DFT results

formula	symmetry	system	theory	remark	calculated band gap Eg [eV]	measured
Pd₄AuSn	No. 12	+1.5% axial strain in the [001] direction	r2SCAN	-	0.0	-
ordered BiSbS₀.₅Se₀.₅Te₂	No. 8	-2% axial strain in the [001] direction	r2SCAN+D4	-	0.6	-
chalcopyrite ZnSiN₂	-	+1% biaxial (001) strain at constant perpendicular cell length	DD-r2SCANH	-	5.2	-
HfAl2	Cmmm	-	HSE06	-	0.0	-
half-Heusler TiPdGe	-	biaxially strained by -0.75% in the (110) plane	revPBE0	-	1.6	-
YInGe2O7	C2	-	LDA	-	2.9	-
SrZrSO₆	No. 149	-	WC	-	2.2	-
W₂Al₂S₅O₃	No. 44	-	HSE06	doubtful: the gap is so narrow that the bands may be crossed or inverted	0.1	-
ordered Ba₀.₂₅Sr₀.₇₅S	No. 123	-	r2SCAN	-	2.7	-
Ba₅Ta₄O₁₅	No. 164	+1.6% axial strain in the [11̄00] direction	r2SCAN50	-	7.9	unstrained Ba5Ta4O15 (hexagonal layered perovskite, P-3m1): optical gap = 3.97 eV (powder, 298 K, UV-vis diffuse reflectance)
rocksaline MgMoN₂	-	+2% axial strain in the [0001] direction	r2SCAN	-	1.1	-
ScCu₄Sn	No. 216	-	LDA (VWN)	-	0.0	-
AgCNS	C2/c	+4.5% shear strain between [010] and [100]	DD-RSH-CAM	-	4.5	AgCNS (C2/c): band gap = 3.4 eV (powder, nanostructure, diffuse reflectance)
TlScF₆	No. 148	+2.4% axial strain in the [0001] direction	TM	-	3.9	-
Ga5P2AsBi2	C2	-	HSE06	-	0.6	-
CaCdBi₂S₄Br₂	No. 12	-	HSE06	-	2.7	-
Gd₃GaO	No. 221	-	LDA+U	not the ground state	0.0	-
Rb3WS4	I-43m	-	LDA	-	0.0	-
K3In2Cl5	I4/mmm	-	HSE06	-	2.6	-
Cs₂ThBr₅I	No. 107	-	PBE0	-	5.6	-
BeInAlTeSe₃	No. 1	under 1.5 GPa	HSE06	-	2.2	-
Mg2NiAu	Fm-3m	-	vdW-DF-C09	-	0.0	-
RbCdSbBr3Cl3	P1	+1.6% uniaxial strain along [100]	BLYP	-	3.0	-
Sc₄Au₃In	No. 166	+2% biaxial (101̄0) strain at constant perpendicular cell length	HSE06	-	0.0	-
NaGeAs	R3m	-	HSE06	-	0.8	-
MnPtAg	No. 107	-	HSE06	-	0.0	-
AlSBr	C2/m	on the lattice of AlSCl	r2SCAN+rVV10	-	3.7	-
HfAu2Al	P63/mmc	-	HSE06	-	0.0	-
Ca₂VN₃	No. 15	-	r2SCAN+D3(BJ)-ATM	-	0.8	-
1T-VSe₂	-	-2% axial strain in the [0001] direction	AM05+SOC	-	0.0	-
AgLaCoAl2	P4/mmm	on the lattice of MgLaCoAl2	HSE06	-	0.0	-
NbRhPtZn	No. 119	-	LDA	-	0.0	-